Calculated properties

CIF₃ (Cmc2₁), under biaxial strain of +1.5% in the (010) plane, other dimensions fixed
functional: HSE06+D3
theoretical smallest direct gap: 4.788 eV
energy relative to the unstrained cell: -0.416 meV/atom
mean in-plane stress, positive in tension: 0.151 GPa

BaSnF6 (Fm-3m)
functional: B3LYP
theoretical smallest direct gap: 8.284 eV

orthorhombic Bi₂Se₃, +1.5% uniaxial deformation along [010]
functional: DFT (PBEsol)
theoretical smallest direct gap: 0.870 eV
experiment: unstrained Bi2Se3 (quintuple-layer structure, R-3m): band gap 0.3 eV (ARPES)

Sr₃Al₂O₆ (I4/mmm), under biaxial strain of +2.4% in the (100) plane
functional: DFT (r2SCAN)
theoretical smallest direct gap: 2.635 eV
experiment: unstrained Sr3Al2O6 (Pa-3): band gap 6.3 eV